Calculated properties

According to HSEsol, Tl2CdF4 (I4/mmm) has a cell volume per atom of 18.6 Å^3/atom. According to MS-PBEl, tetragonal CaAuCuGe2 (I-4m2) has a cell volume per atom of 18.9 Å^3/atom. At the mBEEF level, VIrSi (F-43m) shows a cell volume per atom of 15.3 Å^3/atom. According to r2SCAN+D3(BJ), triclinic InGa3Te4I4 (P1) has a cell volume per atom of 36.7 Å^3/atom. At the DFT (PBEsol) level, rhombohedral Ga5PAsSb3 (R3m) (-1.6% biaxial strain parallel to (10-10)) shows a cell volume per atom of 25.1 Å^3/atom. According to rMS-RPBEl, hexagonal Ru2Si (P-62m) has a cell volume per atom of 13.4 Å^3/atom. At the MACE-MPA-0+D3(BJ) (machine-learned potential) level, hexagonal copper aluminum disulfide (P63/mmc) (uniaxial [11-20] strain of +1.2%) shows a cell volume per atom of 18.1 Å^3/atom. Measurements on unstrained CuAlS2 (I-42d) find a volume of 18.57 Å³/atom (diffraction). According to r2SCAN+rVV10, trigonal vanadium(II) bromide (P-3m1) has a cell volume per atom of 25.5 Å^3/atom. At the WC level, monoclinic MnHgCl2 (C2/m) shows a cell volume per atom of 22.0 Å^3/atom. At the PBEsol+D3(BJ) level, trigonal InAu2ZnAl (P3m1) shows a cell volume per atom of 18.3 Å^3/atom. According to DFT (PBEsol), tetragonal MgHgGe2As4 (I-4) (uniaxial [001] strain of -2.4%) has a cell volume per atom of 24.7 Å^3/atom. At the PET-MAD-S 1.6 (machine-learned potential) level, orthorhombic ScAl3N4 (Amm2) (+2% biaxial strain parallel to (010)) shows a cell volume per atom of 11.8 Å^3/atom.